First-principles data

formula	symmetry	measured	method	theoretical direct band gap [eV]
w-BN	P63mc	BN (hexagonal (layered), P63/mmc): smallest direct gap = 6.42 eV (film, 300 K, photocurrent excitation spectroscopy)	rev-vdW-DF2	8.280